Computed values

α-SnO [P4/nmm]
functional: rev-vdW-DF2
volume: 18 Å³ per atom
experimental value: volume = 18.13 Å³/atom (296 K, diffraction)

monoclinic AlNaO8S2 [C2/m, monoclinic]
functional: r2SCAN meta-GGA
net magnetic moment: 0.0 μB per atom

monoclinic AuCl4Rb [C2/c, monoclinic]
functional: r2SCAN meta-GGA
volume: 30 Å³ per atom
experimental value: volume = 29.33 Å³/atom (diffraction)

tetragonal FeO4V2
functional: r2SCAN meta-GGA
formation energy: -2.3 eV per atom

monoclinic P4S4 [P2_1, monoclinic]
functional: r²SCAN+D4
formation energy: -0.1 eV per atom
experimental value: P4S4 (phase not stated): formation enthalpy = -170.5 kJ/mol (298 K)

cubic Ac2FeLiO6 [Fm-3m, cubic]
functional: r²SCAN+U
net magnetic moment: 0.0 μB per atom

Sr2CoO4 [Ama2]
functional: r2SCAN meta-GGA
density: 4.56 g/cm³
energy above competing phases: 39 meV/atom
cohesive energy: 5.09 eV/atom

hexagonal As3La2Pt3Rb [P-6m2, hexagonal]
functional: r2SCAN meta-GGA
volume: 25 Å³ per atom

rhombohedral MgP2PbSe6 [R3, rhombohedral]
functional: r²SCAN+rVV10
formation energy: -0.5 eV per atom

tetragonal CuGeInSe4 [I-4, tetragonal]
functional: HSE06+D3
volume: 24 Å³ per atom

hexagonal As2S3 [P6_3cm, hexagonal]
functional: HSE06 hybrid DFT
computed band gap: 2.1 eV
experimental value: As2S3 (amorphous): optical gap = 2.41 eV (295 K, Tauc plot)

tetragonal CoF4Sr [I4_1/a, tetragonal]
functional: r²SCAN+U
formation energy: -3.3 eV per atom

monoclinic Ag5Au3Hg4P8 [P2/m, monoclinic]
functional: r²SCAN+rVV10
volume: 21 Å³ per atom

monoclinic F3FeNiO [P2_1, monoclinic]
functional: r²SCAN+U
density: 4.67 g/cm³
energy above competing phases: 27 meV/atom

cubic PaTc2U [Fm-3m, cubic]
functional: DFT (PBE)
largest atomic moment: 1.35 μB
magnetisation: 0.24 T
size of the spin polarisation at Fermi level: 45 %
lead of parallel spins over the best other order: 32 meV per magnetic atom

trigonal EuLa3O4Se2 [P3m1, trigonal]
functional: r2SCAN meta-GGA
density: 6.47 g/cm³
energy above competing phases: 12 meV/atom
cohesive energy: 6.27 eV/atom
states at Fermi level: 0.45 per eV per atom

orthorhombic INO [Pnma, orthorhombic]
functional: r²SCAN+D4
net magnetic moment: 0.0 μB per atom

Y2SiIBr [P3m1], gap: HSE06, wavelength: 1310, thickness: 500
functional: r²SCAN+rVV10
computed Kane energy of the transition across the least direct gap: 1.42 eV

monoclinic NbO4Tc [Pc, monoclinic]
functional: r2SCAN meta-GGA
net magnetic moment: 0.0 μB per atom

PrCuSe2 [P21/c]
functional: r²SCANh
remark: 4f moments left out
net magnetic moment: 0.0 μB per atom

rhombohedral Cl3Li4NbS2 [R3m, rhombohedral]
functional: HSE06+D3
volume: 15 Å³ per atom

cubic Ba2FeO6Pa [Fm-3m, cubic]
functional: r²SCAN+U
density: 7.29 g/cm³
energy above competing phases: -18 meV/atom

orthorhombic F6RbSb [Cmcm, orthorhombic]
functional: DFT (PBE)
density: 2.17 g/cm³
energy above competing phases: 12 meV/atom
cohesive energy: 3.84 eV/atom

monoclinic Fe2O7V2 [C2/m, monoclinic]
functional: r2SCAN meta-GGA
largest atomic moment: 3.68 μB
magnetisation: 0.71 T
size of the spin polarisation at Fermi level: 100 %
lead of parallel spins over the best other order: 23 meV per magnetic atom

orthorhombic Cl5PSr4 [Immm, orthorhombic]
functional: HSE06 hybrid DFT
computed band gap: 2.7 eV

tetragonal GaI7Pt2 [I4_1, tetragonal], compare: mixture
functional: DFT (PBE)
volume in PBE: 43.36 Å³ per atom
formation energy in PBE: -0.243 eV per atom

hexagonal GaSc4Zn [P-6m2, hexagonal]
functional: r2SCAN meta-GGA
density: 4.28 g/cm³
energy above competing phases: 11 meV/atom
cohesive energy: 3.80 eV/atom
states at Fermi level: 0.86 per eV per atom

cubic O6Ra2TaY [Fm-3m, cubic]
functional: r²SCANh
computed least direct gap: 4.91 eV
density: 8.78 g/cm³
energy above competing phases: -92 meV/atom

cubic AlCu4Sc [F-43m, cubic]
functional: r2SCAN meta-GGA
shear modulus: 67 GPa
Young's modulus: 173 GPa

wurtzite BeTe [P6_3mc, hexagonal], start: r²SCAN
functional: GW (G₀W₀@r²SCAN)
computed band gap: 3.4 eV
experimental value: BeTe (zincblende, F-43m): band gap = 2.7 eV

tetragonal LuMg2 [I4/mmm, tetragonal]
functional: r2SCAN meta-GGA
net magnetic moment: 0.0 μB per atom

cubic MnN [F-43m, cubic]
functional: r2SCAN meta-GGA
density: 5.22 g/cm³
cohesive energy: 4.45 eV/atom
states at Fermi level: 0.695 per eV per atom